Computed values

Task: estimate the PET-OMAD-S (machine-learned potential) result for orthorhombic PbF2.
Answer: atomic volume 16 A^3/atom
When PbF2 (Pnma) is measured, the volume is 15.91 Å³/atom (diffraction).

Task: estimate the MACE-MPA-0 (machine-learned potential) result for calcium nickel oxide (CaNi2O4) [I41/a, No. 88].
Answer: atomic volume 11 A^3/atom

Task: estimate the DFT-PBEsol result for ruthenium cobalt silicide (RuCoSi2) [P4/mmm, No. 123].
Answer: atomic volume 11 A^3/atom

Task: estimate the DFT-PBEsol result for vanadium nitride (V2N) [I41/amd, No. 141].
Answer: atomic volume 10 A^3/atom